Simulation summary

crystal; symmetry; case; functional; remark; result; measured
C8H10; Pbca; -4.5% biaxial strain in the (100) plane, other dimensions held; rVV10; -; "total energy per atom referenced to zero strain 3.624 meV atom⁻¹; average in-plane stress (tensile positive) -1.665 GPa"; -
Ga2InN5Sc2; P-1; P-1 order with 56% unlike pairs; r²SCAN; -; calculated bandgap energy 2.4 eV; -
AgGaO2 (silver gallium oxide); P3m1; -; PBEsol+D3; doubtful: it includes the strain energy of another functional's geometry; ΔE_f -1.3 eV per atom; -
ClCs2F5MnNa; I4mm; -; PBEsol; -; ΔE_f -2.5 eV per atom; -
Cd2GeSe4; Ama2; -; LAK; doubtful: it includes the strain energy of another functional's geometry; ΔE_f -0.5 eV per atom; -
AgSbS2 (silver antimony sulfide); P4mm; -; HSEsol; -; volume per atom 21 Å³ per atom; AgSbS2 (C2/c): volume = 23.17 Å³/atom (diffraction)
C17H22B10; P-1; at 2 GPa; PET-OMat-S+D3(BJ) (machine-learned potential); -; volume per atom 8 Å³ per atom; C17H22B10 (P-1) at ambient pressure: volume = 9.63 Å³/atom (293 K, diffraction)
Ba2BrKO6; R-3; -; HSE06; -; ΔE_f -1.4 eV per atom; -
Al4GeS10Zr; Amm2; -0.5% biaxial strain in the (100) plane; GLLB-SC; -; hole conductivity effective mass (directional harmonic mean) 0.591 mₑ; -
Co2CuSn2; Pmma; +1.6% biaxial strain in the (100) plane; TASK; -; magnetic moment per atom 0.4 μ_B/atom; -
Fe2MgO9Sr3; P3m1; -; PBEsol; -; magnetic moment per atom 0.0 μ_B/atom; -
cubic rhenium trioxide; -; -; r²SCAN; -; Debye temperature Θ_D from the average sound velocity 598.3 K; Debye temperature = 544.8 K (cubic, single crystal, 300 K, from elastic constants, from Hill average of single-crystal elastic constants, ultrasonic pulse)